Computed values

With PBEsol, we obtain for Na$_2$PtSe$_2$ in #36 (uniaxial strain ε = -1.2% along [010]) (remark: without LO-TO splitting) a maximum zone-center phonon frequency (no LO-TO splitting) of 225 cm-1.
With PBEsol, we obtain for Sc$_2$Ni$_2$Ge in #71 (biaxial ε$_∥$ = +1%, (010) plane) a mean atomic volume of 15.5 A^3/atom.
Calculations on LaScIn$_2$O$_6$ in #148 (at the lattice parameters of LaAlIn$_2$O$_6$) with DSH yield a calculated minimum vertical band gap of 6.210 eV.
Calculations on MgZrIrGa in F-43m with PET-OMat-S (machine-learned potential) (remark: without LO-TO splitting) yield a maximum zone-center phonon frequency (no LO-TO splitting) of 298 cm-1.
With SevenNet-l3i5 (machine-learned potential), we obtain for Al$_4$Sb$_3$Se in #25 a mean atomic volume of 23.1 A^3/atom.
Calculations on Cd2Ge2P3As in C2 with SevenNet-l3i5+D3(BJ) (machine-learned potential) yield a bulk modulus of 67 GPa.
Calculations on CdZn3Hg2S5Se in Cm (+3.6% biaxial strain in the (001) plane) with r2SCAN (remark: without LO-TO splitting) yield a maximum zone-center phonon frequency (no LO-TO splitting) of 305 cm-1.
Calculations on ordered Ni$_3$Te$_{1.5}$Se$_{0.5}$ in #146 (at the lattice parameters of Pd$_6$Te$_3$Se) with MACE-MPA-0 (machine-learned potential) yield a lowest zone-centre optic mode frequency (negative when imaginary) of 71.96 cm-1.
Calculations on Ag2CdGeS3Se in Cm with HSE12s yield a lowest zone-centre optic mode frequency (negative when imaginary) of 41.23 cm-1.
With r2SCAN, we obtain for TaPt in #63 (biaxial ε$_∥$ = -1.5%, (010) plane) a mean atomic volume of 16.3 A^3/atom.
Calculations on scheelite-type calcium molybdate with LDA yield a mean atomic volume of 12.1 A^3/atom. In experiments on it, the volume is 12.98 Å³/atom (diffraction).
With EAM (force field), we obtain for copper dialuminide (CuAl$_2$) in #71 (remark: doubtful: it relaxed to a cell whose proportions differ from the given one's by over 8%) a mean atomic volume of 15.3 A^3/atom. In the lab, CuAl2 (I4/mcm) shows a volume of 14.96 Å³/atom (diffraction).
With PBEsol+D3(BJ), we obtain for ordered LiBr$_{0.2}$I$_{0.8}$ in #139 a mean atomic volume of 23.4 A^3/atom.
With optPBE-vdW, we obtain for K in Im-3m (-2% biaxial strain in the (001) plane) a density of states within about 0.2 eV of the Fermi energy of 0.741 states/eV per atom, an average Fermi velocity of 8.254 10⁵ m/s, an isotropically averaged Drude plasma energy of 4.237 eV, an ω$_p$ (basal plane) of 4.234 eV, a ħω_p,c of 4.243 eV and a ⟨ρλ⟩ (orientational average) of 21.72 10⁻¹⁶ Ω m². Measurements on unstrained K (Im-3m) find a plasma energy of 3.84 eV (300 K, extrapolated from infrared, Drude fit from infrared) and a plasma energy of 3.9 eV. Measurements on unstrained K (bcc, Im-3m) find a plasma energy of 3.72 eV (optical).
With WC, we obtain for AuAs in #11 (at the lattice parameters of AuSb) a density of states within about 0.2 eV of the Fermi energy of 0.443 states/eV per atom and an average Fermi velocity of 6.851 10⁵ m/s.
With SevenNet-0+D3(BJ) (machine-learned potential), we obtain for Cu2CdSiSe2Te2 in C2 a heat of formation of -0.23 eV per atom.
Calculations on Pt$_3$RhCu$_2$Al$_6$ in #107 (biaxial ε$_∥$ = -1%, (001) plane) with r2SCAN yield a lattice constant a of 4.291 Å, a c of 17.81 Å, a calculated density of 9.893 g/cm³, a mean nearest-neighbor separation of 2.580 Å, a minimum first-shell distance around Rh of 2.596 Å and a distance from rhodium to the furthest atom in its first coordination sphere of 3.034 Å.
With PET-OMat-S (machine-learned potential), we obtain for AgHg2BTe4 in I-4 (remark: without LO-TO splitting) a maximum zone-center phonon frequency (no LO-TO splitting) of 471 cm-1.
Calculations on LuBS$_3$ in #12 with PBEsol (remark: doubtful: two programs disagree under PBEsol) yield an electron band mass of 0.99 m_0.
With HSE06, we obtain for ordered ZnS$_{0.5}$Se$_{0.5}$ in #156 (uniaxial strain ε = +0.75% along [0001]) a calculated minimum vertical band gap of 2.629 eV.
With r2SCAN, we obtain for LiAg$_3$I$_4$ in #121 (biaxial ε$_∥$ = +3%, (001) plane) a lattice strain Δd/d$_0$ of the (001) planes of -4.967 %.
With r2SCAN+D3(BJ), we obtain for NbSnS2Se2 in P-6m2 (at 1 GPa) (remark: without LO-TO splitting) a maximum zone-center phonon frequency (no LO-TO splitting) of 372 cm-1.
Calculations on LuPd$_4$In in #216 with HSE06 yield a density of states within about 0.2 eV of the Fermi energy of 0.389 states/eV per atom, a VRH shear modulus G of 38.36 GPa, an isotropic Young's modulus in the Voigt–Reuss–Hill (VRH) scheme of 104.9 GPa, a C$_{11}$ of 170.7 GPa, a C$_{12}$ of 112.3 GPa and a C$_{44}$ of 46.02 GPa.
With PBEsol, we obtain for ordered In$_{0.4}$Ga$_{0.2}$Al$_{0.4}$As in #119 a C$_{13}$ of 49.32 GPa, a C$_{33}$ of 93.96 GPa, a C$_{44}$ of 43.84 GPa, a Poisson's ratio ν$_H$ in the Hill approximation of 0.276, an empirical Vickers hardness estimate of 5.115 GPa and an isotropic aggregate V$_P$ of 4.749 km s⁻¹.
Calculations on GaBP$_2$ in #156 (biaxial ε$_∥$ = -3%, (0001) plane) with LDA yield a calculated energy gap of 0.00 eV.
Calculations on wurtzite magnesium selenide (biaxial ε$_∥$ = +1%, (0001) plane) with PBEsol (remark: without LO-TO splitting) yield a maximum zone-center phonon frequency (no LO-TO splitting) of 281 cm-1.
Calculations on Cs$_2$NiF$_5$ in #123 (uniaxial strain ε = -3.6% along [001]) with r2SCAN+rVV10 yield a magnetic moment per atom of 0.00 μ_B/atom.
Calculations on ordered Sn$_{0.125}$Si$_{0.375}$Ge$_{0.5}$ in #6 with HSEsol yield a calculated minimum vertical band gap of 0.963 eV.
Calculations on CaYPS in #160 with PET-OMAD-S (machine-learned potential) (remark: without LO-TO splitting) yield a maximum zone-center phonon frequency (no LO-TO splitting) of 297 cm-1.
With PET-MAD-S 1.6 (machine-learned potential), we obtain for Ti$_6$RuAlC$_4$ in #187 a heat of formation of -0.89 eV per atom.
With HSE06, we obtain for ordered Mg$_{0.4}$Zn$_{0.6}$Se$_{0.8}$Te$_{0.2}$ in #160 (uniaxial strain ε = -2.4% along [1$\bar{1}$00]) a mean transverse normal strain of 0.723 %.
With HSE06+D3(BJ), we obtain for V$_2$CAs$_2$ in #12 a mean atomic volume of 13.5 A^3/atom.